Simulation summary

## LaPtGaN (P4/nmm)
r2SCAN results
formation energy: -1.18 eV/atom

## WPt2Co (Ama2)
r2SCAN results
formation energy: -0.12 eV/atom

## CrMoP2 (P-6m2), 2 + 2 superlattice
r2SCAN results
formation energy: -0.52 eV/atom

## Fe3Ir4Cu (P4/mmm)
MS-B86bl results
remark: not the ground state; doubtful: it includes the strain energy of another functional's geometry
formation energy: 0.01 eV/atom

## TiNbCoNiCu2 (P-3m1), 2 + 2 superlattice
r2SCAN results
formation energy: -0.02 eV/atom

## Sc2VPO8 (P2/c), superlattice period 2 + 2
OFR2 results
remark: doubtful: it includes the strain energy of another functional's geometry
formation energy: -2.97 eV/atom

## Y2Pt2NiPdIn2 (P3m1), superlattice period 1 + 1
PBEsol results
formation energy: -0.81 eV/atom

## YRh (P63/mmc)
RPA@r2SCAN results
formation energy: -0.73 eV/atom
measured: YRh (Pm-3m): formation enthalpy -152.2 kJ/mol, or -0.7887 eV/atom (powder, direct synthesis calorimetry at 1473 K)

## Ba2Sr2SbBiO (I4mm), 1 + 1 superlattice
MACE-MPA-0 (machine-learned potential) results
formation energy: -1.47 eV/atom

## NiAs-type AlAs (P6_3/mmc)
PET-OMAD-S (machine-learned potential) results
formation energy: -0.26 eV/atom
measured: AlAs (F-43m): formation enthalpy -116.32 kJ/mol, or -0.60279 eV/atom (298.15 K)

## Mg2ZnAl2 (P2/m)
PET-OMAD-S (machine-learned potential) results
remark: doubtful
formation energy: 0.02 eV/atom

## TaP (I4_1md)
r2SCAN results
formation energy: -1.01 eV/atom

## V3Mo3Sn2 (R32), superlattice period 1 + 1
TPSS results
remark: doubtful: it includes the strain energy of another functional's geometry
formation energy: -0.13 eV/atom

## HfPdNiAl (F-43m)
r2SCAN+rVV10 results
remark: doubtful: it includes the strain energy of another functional's geometry
formation energy: -0.72 eV/atom

## Ti6MoFe (Pm-3)
HSE06 results
formation energy: 0.35 eV/atom

## ordered Mo1.5W1.5Si (R-3), superlattice period 2 + 2
PBEsol results
formation energy: -0.24 eV/atom

## TiTa (Pmmn)
PBEsol results
formation energy: 0.06 eV/atom

## ordered Hf0.25Zr0.25Ti0.5Ge2 (Pmm2), superlattice period 2 + 2
PBEsol results
formation energy: -0.57 eV/atom

## BaCdBiH (P4/nmm)
r2SCAN+D4 results
formation energy: -0.64 eV/atom

## Ti5Cr (P-62m)
SevenNet-0 (machine-learned potential) results
remark: doubtful: it relaxed to a cell whose proportions differ from the given one's by over 8%
formation energy: 0.01 eV/atom

## MgCdScN (P2/m), superlattice period 3 + 3
r2SCAN results
formation energy: -0.04 eV/atom

## ordered Ta0.5Nb0.5Zn2Tl (P4/mmm), superlattice period 1 + 1
HSE06 results
remark: doubtful: it includes the strain energy of another functional's geometry
formation energy: 0.13 eV/atom

## MoNi3Cu2Pd2 (Pmm2), 1 + 1 superlattice
MS1 results
remark: doubtful: it includes the strain energy of another functional's geometry
formation energy: 0.12 eV/atom

## K2CeI5Br (Cm)
PBEsol results
formation energy: -1.54 eV/atom